Simulation summary

When the point defect P_S (site 2 of 6) in a sheet of MoS6Te4W4 (1-in-18 replacement) is calculated with PET-OMat-S (machine-learned potential), the substitution energy is 1.16 eV.

When the (110) surface of RhCo intermetallic (space group P4/mmm, no. 123) (9.2 Å slab) is calculated with HISS (remark: doubtful: the run may have ended in a false, metastable or unconverged electronic or spin state), the net magnetic moment is 1.77 μB per atom.

We ran SevenNet-l3i5 (machine-learned potential) on Ca2Ni intermetallic (space group Cmcm, no. 63) (remark: without LO-TO splitting) and found that its highest zone-center phonon frequency is 231 cm⁻¹.

When the neutral point defect In_Al (next to 3 As and 1 P) in AlAsIn3P3 (space group Cm, no. 8) (32-atom supercell, referenced to the pure elements) is calculated with HSE06 (remark: doubtful: it includes the strain energy of another functional's geometry), the formation energy is 0.71 eV.

We ran PBEsol on the (110) surface of V3WCr (space group C2/m) (8.7 Å film) and found that its surface energy is 3.30 J/m².

We ran PET-OMAD-S (machine-learned potential) on BaSrCd3Hg intermetallic (space group R3m, no. 160) and found that its volume is 27.6 Å³ per atom.

When the (101) surface of Ta5Nb4Pt intermetallic (space group P4/mmm, no. 123) (9.6 Å slab) is calculated with r2SCAN+SOC, the work function is 3.57 eV.

We ran r²SCAN on Ta substituting for Zr in ZrTiVN3 (space group P3m1) (1 in 4) (remark: doubtful: the cells may differ in a second way, such as a distortion that only some of them made, so their differences needn't come from the stated change) and found that its density of states within about 0.4 eV of the Fermi level is 0.448 states/eV per atom.

When the neutral point defect V_F in rorisite (CaClF) (space group P4/nmm, no. 129) ((001)-oriented, in-plane biaxial strain of +1.2%, supercell size 24 atoms) is calculated with r2SCAN+rVV10, the net spin moment of the cell is 1 μB and the largest spin moment on one atom is 0.042 μB.

We ran HISS on arsenopyrite-type P2Rh(100) (space group P21/c, no. 14) (5.3 Å slab) and found that its calculated band gap is 0.00 eV. In the lab, bulk P2Rh (P21/c) shows a band gap of 1.0 eV (298 K, one-figure value compiled from Landolt-Börnstein).

We ran MS1 on Nb2Pt intermetallic (space group I4/mcm, no. 140) (remark: doubtful: it includes the strain energy of another functional's geometry) and found that its formation energy is -0.51 eV per atom.

When the (100) surface of Cs3TaO4 (space group I-42m) (15.3 Å film) is calculated with r2SCAN+D3(BJ)-ATM, the electron affinity is 1.57 eV.

When BGaP2(11-20) (space group P3m1, no. 156) (5.2 Å slab) is calculated with MS0, the electron affinity is 5.10 eV.

When the point defect Sn_Zr in zirconium sulfide (Zr2S) (space group P63/mmc, no. 194) (1-in-16 replacement) is calculated with GFN1-xTB (tight binding), the density of states within about 0.4 eV of the Fermi level is 4.004 states/eV per atom.

We ran rMS-RPBEl on the (11-20) surface of ScSe (space group P-6m2) (12.6 Å film) (remark: doubtful: it includes the strain energy of another functional's geometry) and found that its surface energy is 0.71 J/m².

We ran HSEsol on BBr2KO3Zn2 (space group R32, no. 155) and found that its calculated widest gap near the Fermi level is 5.147 eV and its calculated gap between filled and empty levels is 5.147 eV. As measured, BBr2KO3Zn2 (R32) has an optical gap of 5.93 eV (UV absorption).